Simulation summary

CdPbTe2 [No. 156] by r2SCAN+rVV10 -> crystal density 7.045 g cm⁻³, average nearest-neighbor distance ⟨d_NN⟩ 2.934 Å, lattice parameter a 4.425 Å, unit-cell parameter c 15.98 Å, average distance from the Te site to its first coordination shell 3.024 Å
AsCu3S3Se [No. 160] by r2SCAN meta-GGA -> crystal density 4.824 g cm⁻³, average nearest-neighbor distance ⟨d_NN⟩ 2.287 Å, lattice parameter a 7.511 Å, unit-cell parameter c 9.316 Å, mean interatomic distance between sulfur and its 4 nearest neighbouring atoms 2.281 Å, mean interatomic distance between selenium and its 4 nearest neighbouring atoms 2.403 Å
Au2ScBO4 [I-4] by r2SCAN meta-GGA -> crystal density 8.694 g cm⁻³, average nearest-neighbor distance ⟨d_NN⟩ 1.768 Å, lattice parameter a 4.804 Å, unit-cell parameter c 8.501 Å, mean distance d_avg of the 4 nearest atoms from the Au site 2.393 Å
BiIMgS2 [No. 12] by r2SCAN meta-GGA -> crystal density 5.396 g cm⁻³, average nearest-neighbor distance ⟨d_NN⟩ 2.640 Å, lattice parameter a 13.20 Å, b lattice parameter 4.031 Å, unit-cell parameter c 9.831 Å, conventional-cell β 92.97 degrees
TiNiSi-type GePtTi by r2SCAN meta-GGA -> crystal density 11.21 g cm⁻³, average nearest-neighbor distance ⟨d_NN⟩ 2.517 Å, lattice parameter a 6.409 Å, b lattice parameter 3.882 Å, unit-cell parameter c 7.519 Å, mean distance d_avg of the 12 nearest atoms from the Pt site 2.805 Å [expt.: a = 6.381 Å (powder XRD, on the paper's own axes)]
thortveitite-type Ge2O7Sc2 by r2SCAN meta-GGA -> crystal density 4.203 g cm⁻³, average nearest-neighbor distance ⟨d_NN⟩ 1.804 Å, lattice parameter a 6.568 Å, b lattice parameter 8.700 Å, unit-cell parameter c 4.921 Å, conventional-cell β 102.7 degrees
Hg4Zn4Se3S5 [P1] by r2SCAN meta-GGA -> crystal density 6.388 g cm⁻³, average nearest-neighbor distance ⟨d_NN⟩ 2.412 Å, lattice parameter a 6.642 Å, b lattice parameter 7.038 Å, unit-cell parameter c 8.126 Å, mean interatomic distance between sulfur and its 4 nearest neighbouring atoms 2.455 Å
ordered Sn0.25Si0.25Ge0.5SSe [No. 12] by rVV10 -> crystal density 4.499 g cm⁻³, average nearest-neighbor distance ⟨d_NN⟩ 2.512 Å, lattice parameter a 24.84 Å, b lattice parameter 3.599 Å, unit-cell parameter c 6.267 Å, conventional-cell β 104.1 degrees